Crystal  Symmetry  System  Theory  Remark  Result  experiment
Ag2CdP2S6  C2/c  -  HSE03  -  computed band gap 2.8 eV  band gap = 2.49 eV (298 K, diffuse reflectance)
NiGe$_4$(101) surface  No. 125  7.6 Å thick layer  N12  -  computed band gap 0.0 eV  -
Co$_2$Al$_5$  No. 194  Re-for-Co substitution (12-fold site), 1 out of 8  HSE06  -  density of states within about 0.4 eV of the Fermi level 0.269 states/eV per atom  -
Ga$_4$Se$_3$S  No. 31  neutral Ga-site vacancy (site 1 of 4), 32-atom simulation cell  PBEsol+D3  doubtful  net spin moment of the cell 0.003 μB; largest spin moment on one atom 0.000 μB  -
PbCd$_3$Se$_4$  No. 6  -  HSE06  -  formation energy -0.6 eV per atom  -
orthorhombic CuGeO3  Pmma  Pt substituting for Ge, 1 in 8  r2SCAN+rVV10  not the ground state  net spin moment of the cell 8 μB; largest spin moment on one atom 0.707 μB  -
ScBiRu$_2$O$_6$  No. 146  neutral interstitial O, pure-element reservoirs, 30-atom supercell  LDA  doubtful: it includes the strain energy of another functional's geometry  formation energy -1.4 eV  -
orthorhombic BaSi2  Pnma  -  EV93  -  computed widest gap near the Fermi level 1.036 eV; computed gap between filled and empty levels 1.036 eV  band gap = 1.3 eV (orthorhombic BaSi2 type, 300 K, indirect)
FrLiZnPo$_2$(100) surface  No. 119  4.6 Å thick layer  SG4  -  computed smallest direct gap 1.311 eV  -
BaAg$_3$In$_4$  No. 123  -  HSE06  -  density of states within about 0.4 eV of the Fermi level 0.392 states/eV per atom  -
Fe$_2$MnSnN  No. 123  -  PBEsol  doubtful: the cells may be in different spin or electronic states, so their differences needn't come from the stated change  density of states within about 0.4 eV of the Fermi level 0.928 states/eV per atom; spin polarisation near the Fermi level -30.00 %  -
Ni$_6$SbTe$_2$  No. 107  Br-for-Te substitution (8-fold site), 1 out of 8  N12  doubtful: it includes the strain energy of another functional's geometry  substitution energy 1.7 eV  -